HSE06@PBE run on cadmium gallate [R3m] finished: theoretical direct band gap = 3.061 eV; vs measured: CdGa2O4 (Fd-3m): band gap 3.5 eV (powder, diffuse reflectance)
HSE06@PBE run on beta-NaFeO2-type zinc germanium nitride, +4.5% shear strain between [001] and [010] finished: theoretical direct band gap = 3.197 eV; vs measured: unstrained ZnGeN2 (Pna21): band gap 3.2 eV
r²SCAN+D3(BJ) run on LaCuHf₂O₆ [P4/mmm], on the lattice of LaCuTi2O6 finished: theoretical direct band gap = 1.809 eV
HSEsol run on ordered MoS₀.₅Se₁.₅, freestanding sheet, +2% uniaxial strain in its plane, at right angles to a shortest lattice vector finished: theoretical direct band gap = 2.045 eV
PBE0@PBE run on HgZnS2 [Cm], +0.75% biaxial strain in the (010) plane finished: theoretical direct band gap = 2.058 eV
DFT-PBE run on InGaPAs [Pmm2], -0.75% biaxial strain in the (001) plane (remark: doubtful: the gap is so narrow that the bands may be crossed or inverted) finished: theoretical direct band gap = 0.104 eV
RPBE run on zinc oxide [F4̄3m] finished: theoretical direct band gap = 0.837 eV; vs measured: band gap 3.27 eV (zinc blende)
DFT-PBEsol run on Sc4InN5 [I4/mmm] finished: theoretical direct band gap = 0.185 eV
PBE0 run on ordered Sc₀.₆₂₅Al₀.₃₇₅N [R3̄m], at 4 GPa finished: theoretical direct band gap = 3.410 eV
PBE0@PBE run on lithium nitrate [R3̄c], +1% uniaxial strain along [11-20], other dimensions held finished: theoretical direct band gap = 6.384 eV
WC run on Mg₄SnSiO₈ [F4̄3m] finished: theoretical direct band gap = 2.952 eV
HSE06@PBE run on ordered Ge₀.₅Si₀.₅O₂ [P321] finished: theoretical direct band gap = 5.573 eV
WC run on Y₃NbO₇ [Cmmm] finished: theoretical direct band gap = 2.734 eV
DFT-PBEsol run on RbBSe₃ [P2₁/c] finished: theoretical direct band gap = 1.593 eV
HSE06@PBE run on BiNbC2 [P63mc], at 1 GPa finished: theoretical direct band gap = 1.340 eV
DFT (LDA) run on ordered WSe₀.₂₅Te₁.₇₅ [P3m1] finished: theoretical direct band gap = 0.631 eV
DFT-PBE run on Cd₄HgS₂Te₃ [Cm], +2% biaxial strain in the (100) plane, other dimensions held (remark: doubtful: the gap is so narrow that the bands may be crossed or inverted) finished: theoretical direct band gap = 0.095 eV
r²SCAN0 run on Cd₈SSe₄Te₃ [P3m1] finished: theoretical direct band gap = 1.700 eV
rSCAN run on strontium zirconate [Pnma], -3% uniaxial strain along [010] finished: theoretical direct band gap = 4.255 eV
DFT-PBE run on ordered Sn₀.₂₅Si₀.₇₅O₂ [C2/m] finished: theoretical direct band gap = 3.053 eV
DFT-PBE run on Sr₂PtTeO₆ [I4/m], +0.75% biaxial strain in the (100) plane (remark: doubtful: the gap is so narrow that the bands may be crossed or inverted) finished: theoretical direct band gap = 0.141 eV
GW (G0W0@PBEsol) run on Al₄Te₂SeS [P3m1], +3% biaxial strain in the (0001) plane finished: theoretical direct band gap = 1.491 eV
DFT (LDA) run on ordered In₀.₅Ga₀.₅N [Cm] finished: theoretical direct band gap = 0.536 eV; vs measured: In0.5Ga0.5N (alloy, wurtzite, P63mc): band gap 1.75 eV (film, 295 K, optical absorption)
HSE06@PBE run on In₂GaAlS₆ [Cm] finished: theoretical direct band gap = 2.202 eV
DFT-PBE run on cubic double perovskite Sr₂AlSbO₆, at 15 GPa finished: theoretical direct band gap = 2.786 eV
DFT-PBEsol run on BST50 [Cm] finished: theoretical direct band gap = 2.342 eV; vs measured: BaSrTi2O6 (alloy, Pm-3m): smallest direct gap 3.96 eV (film, optical transmittance)
GW (G0W0@PBE) run on selenium disulfide [C2], -2% biaxial strain in the (010) plane finished: theoretical direct band gap = 2.555 eV
GW (G0W0@PBE) run on wurtzite MgO [P63mc] finished: theoretical direct band gap = 5.655 eV; vs measured: MgO (Fm-3m): band gap 7.8 eV
HSE06@PBE run on antifluorite rubidium selenide [Fm3̄m] finished: theoretical direct band gap = 2.950 eV
GLLB-SC run on CaMgPI [R3m] finished: theoretical direct band gap = 4.034 eV
DFT (LDA) run on IGZO [R3m], +2.4% uniaxial strain along [11-20], other dimensions held finished: theoretical direct band gap = 0.827 eV; vs measured: unstrained InGaZnO4 (R-3m): band gap 3.5 eV (single crystal)
GW (G0W0@PBE) run on HfGeSi₂O₈ [Pm] finished: theoretical direct band gap = 3.969 eV